Calculated properties

Within r²SCAN, Pt2AgZn (Pmmm) (biaxial ε_∥ = -1%, (100) plane) is found to have an atomic volume of 15.1 Å³/atom.

β-HgS (F-43m) was studied in PBEsol, where its atomic volume equals 25.6 Å³/atom. Experimentally, HgS (F-43m) has a volume of 25.05 Å³/atom (diffraction).